Simulation summary

At the DFT (PBE) level, CrCoAs [P4/nmm] shows a D$_{calc}$ of 7.76 g/cc, a formation energy with respect to competing phases of 46 meV/atom, an E$_{coh}$ of 4.18 eV/atom and a DOS at E$_F$ of 0.23 per eV per atom. According to DFT (PBE), PbMgBa [P4/nmm] has a computed VBM–CBM gap of 0.00 eV. According to r2SCAN meta-GGA, Fe$_3$Zr$_2$Si [R$\bar{3}$m] has a volume of 14.6 Å3/atom. At the r2SCANh level, ordered Mg$_{0.6}$Cd$_{0.4}$O [C2/m] shows a net magnetization of 0.00 Bohr magnetons per atom. According to r2SCAN meta-GGA, rock-salt NaF [Fm-3m] has a D$_{calc}$ of 2.88 g/cc, a formation energy with respect to competing phases of -637 meV/atom and an E$_{coh}$ of 3.93 eV/atom. When it is measured, the density is 2.78 g/cm³ (villiaumite) and the cohesive energy is 181.8 kcal/mol, or 3.942 eV per atom (experimental atomization energy per formula unit). According to r2SCAN+U, Cs4Co4O9 [P1] has a formation enthalpy of -1.30 eV/atom. According to r2SCAN+rVV10, HgTl$_2$Se$_2$ [C2/m] has a formation enthalpy of -0.30 eV/atom. At the r2SCAN+rVV10 level, YB [R-3m] shows a D$_{calc}$ of 4.85 g/cc, a formation energy with respect to competing phases of 60 meV/atom and an E$_{coh}$ of 5.75 eV/atom. According to DFT (PBE), HgPSe3 [C2/c] has a formation enthalpy of -0.14 eV/atom. According to an optimally tuned hybrid (PBE-based), BaSrScNbO6 [I-4] has a tuned short-range Hartree–Fock exchange fraction of 23.2 % and a WF spread Ω for the orbital used to tune the hybrid of 1.72 Å². According to DFT (PBE), SnScS$_2$Br [Pnma] has a computed min. direct gap of 1.45 eV. According to r2SCAN+rVV10, BeSbF$_5$ [Pnma] has a D$_{calc}$ of 3.57 g/cc, a formation energy with respect to competing phases of 59 meV/atom and an E$_{coh}$ of 4.47 eV/atom. According to r2SCAN+U+rVV10, ferric chloride [Pnnm] has a D$_{calc}$ of 3.14 g/cc. Experimentally, FeCl3 (R-3) has a density of 2.898 g/cm³ (298 K). According to r2SCAN0, RbNaZrF6 [F-43m] has a computed VBM–CBM gap of 10.69 eV. According to r2SCAN+U fit to orders, Monte Carlo, Ni$_3$Na$_2$O$_6$ [C2/m] (transition: Néel) has a Néel temperature from energy mapping of 14 K. At the r2SCAN+rVV10 level, AgTbAs$_2$ [P4/nmm] shows a formation enthalpy of -0.90 eV/atom. At the r2SCAN+rVV10 level, Mn$_4$CBr$_4$ [I$\bar{4}$] shows a net magnetization of 0.00 Bohr magnetons per atom. According to r2SCAN with spin-orbit coupling in second variation, B2 HfCo [Pm-3m] has an orbital moment m$_L$ of the most magnetic atom calculated with r²SCAN of 0.067 μ_B. According to r2SCAN meta-GGA, Nb$_2$F$_9$ [P1] has a D$_{calc}$ of 3.80 g/cc and an E$_{coh}$ of 5.12 eV/atom. At the r2SCAN meta-GGA level, K2Cd3Sn2 [I213] (no spin) shows a D$_{calc}$ of 4.15 g/cc, an E$_{coh}$ of 1.70 eV/atom and a DOS at E$_F$ of 0.16 per eV per atom. According to r2SCAN meta-GGA, lead zirconate [R3c] has a volume of 14.6 Å3/atom. Experimentally, PbZrO3 (Pbam) has a volume of 14.27 Å³/atom (100 K, diffraction). At the r2SCAN+rVV10 level, HgKCsSe$_2$ [Pmc2$_1$] shows a net magnetization of 0.00 Bohr magnetons per atom. According to HSE06 hybrid DFT, TlK$_4$F$_5$ [Immm] has a computed VBM–CBM gap of 4.69 eV. At the r2SCAN meta-GGA level, AlScSi [Cmcm] shows a formation enthalpy of -0.47 eV/atom. At the r2SCAN meta-GGA level, PbIrRh$_3$Dy [R3m] (remark: 4f moments left out) shows a net magnetization of 0.00 Bohr magnetons per atom. At the r2SCAN+U level, yttrium chromate(VI) [C222] shows a D$_{calc}$ of 3.10 g/cc and a formation energy with respect to competing phases of 71 meV/atom. At the r2SCAN meta-GGA level, RuK$_2$H$_6$ [Fm$\bar{3}$m] (remark: the magnetic order is undecided) shows a largest site-resolved magnetic moment of 1.05 μ_B, a net magnetization of 0.00 T and an E(lowest non-FM order) − E(FM) of 0.0 meV per magnetic atom. At the r2SCAN+U level, RuCrSr$_2$O$_6$ [R$\bar{3}$] shows a computed min. direct gap of 1.15 eV. At the r2SCAN meta-GGA level, Pt$_2$LaSi$_2$ [P4/nmm] (spin polarisation off) shows a volume of 18.3 Å3/atom. At the HSE06 hybrid DFT level, ScBe3As3 [P63/mmc] shows a computed VBM–CBM gap of 0.00 eV. At the r2SCAN+rVV10 level, RbMn2Be2As3 [P4mm] shows an E(lowest non-FM order) − E(FM) of -446 meV per magnetic atom. At the r2SCAN meta-GGA level, PdCoLiF$_6$ [P4$_2$nm] shows a D$_{calc}$ of 4.57 g/cc and an E$_{coh}$ of 3.89 eV/atom.